Computed values

compound & symmetry & case & theory & remark & atomic volume [Å3/atom] & experimental value \\
\hline
TiV2S4Se2 & P-3m1 & - & DFT-LDA & doubtful & 17.1 & - \\
CdZn2SeTe2 & #44 & - & hybrid DFT (HSE06) & - & 29.0 & - \\
GaAl2PSb2 & #44 & - & DFT-LDA & - & 25.2 & - \\
InAlAsSb & #156 & - & DFT (r2SCAN) & - & 28.9 & - \\
η-trimanganese dinitride & - & - & r²SCAN+rVV10 & - & 10.4 & - \\
Cu3Au-type PtCu3 & - & - & PET-OMAD-S (machine-learned potential) & - & 12.3 & - \\
PdCoO2 delafossite & - & ε_[1-100] = +1.5%, uniaxial & DFT (r2SCAN) & - & 10.3 & - \\
InGa2AlN2As2 & #6 & under 6 GPa pressure & hybrid DFT (HSE06) & - & 16.4 & - \\
Ir-Pt compound Ir2Pt & #139 & - & PET-OMAD-S (machine-learned potential) & - & 14.4 & - \\
osmium ruthenium iron phosphide (OsRuFe2P8) & #12 & ε_[001] = +2%, uniaxial & SevenNet-0+D3(BJ) (machine-learned potential) & - & 13.3 & - \\
strontium platinum antimonide (SrPtSb) & #187 & - & DFT (r2SCAN) & - & 26.9 & - \\
MnVSe4 & P2/m & - & r²SCAN+rVV10 & - & 20.8 & - \\
CaBe2PAs & #107 & - & TM & - & 16.1 & - \\
Na2MgGeSe4 & #82 & under 1 GPa pressure & DFT (PBEsol) & doubtful: it relaxed to a cell whose proportions differ from the given one's by over 8% & 25.3 & - \\
rubidium monogermanide (RbGe) & #189 & - & AM05 & - & 47.4 & RbGe (P-43n): volume = 35.92 Å³/atom (296 K, diffraction) \\
Ru-Ni compound Ru5Ni & #187 & - & DFT (r2SCAN) & - & 13.1 & - \\
chromium gallium sulfide (CrGa2S4) & #164 & biaxially strained by +0.75% in the (0001) plane & r²SCAN+rVV10 & - & 20.4 & - \\
sulfurous anhydride (SO2) & #19 & under 4 GPa pressure & PET-OMat-S+D3(BJ) (machine-learned potential) & - & 14.1 & SO2 (Aea2) at ambient pressure: volume = 18.45 Å³/atom (143 K, diffraction) \\
molybdenum monoarsenide (MoAs) & #129 & - & hybrid DFT (HSE06) & - & 15.2 & - \\
ZnLuNO & #51 & - & DFT (PBEsol) & - & 13.2 & - \\
Cs3VO4 & Imm2 & - & DFT-LDA & - & 21.7 & - \\
Ca2N2S & #15 & - & DFT (r2SCAN) & - & 17.4 & - \\
cobalt aluminum silicide (CoAlSi) & #11 & - & mBEEF & - & 13.1 & - \\
Hf-Ti-Mn-Ni compound HfTiMnNi & #99 & - & DFT (r2SCAN) & - & 14.4 & - \\
CsPbO6I & #149 & under 20 GPa pressure & DFT (PBEsol) & - & 14.0 & - \\
titanium niobium silicide (TiNbSi2) & #71 & - & MACE-MPA-0 (machine-learned potential) & - & 15.2 & - \\
Cr-Al-Ga compound CrAl3Ga & #166 & - & SCAN & - & 17.8 & - \\
Ba-Ga-Al compound BaGa3Al & #107 & - & PET-OMAD-S (machine-learned potential) & - & 22.0 & - \\
HfZr2SiO8 & I-42m & at 20 GPa & OFR2 & - & 9.8 & - \\
nickel tin antimonide (NiSnSb) & #216 & - & SCAN & - & 20.6 & - \\
sodium aluminum sulfide (NaAlS2) & #122 & - & PET-OMAD-S (machine-learned potential) & - & 22.3 & - \\
MgZn3Se3Te & #38 & biaxially strained by -1.5% in the (001) plane & DFT (PBEsol) & - & 24.4 & - \\